First-principles data

InBF4 (Pnma) by r2SCAN -> volume 15.4 Å³/atom; vs lab value: volume 16.09 Å³/atom (diffraction)
Zr4Ni3CuPb4 (P-43m) by r2SCAN -> volume 20.1 Å³/atom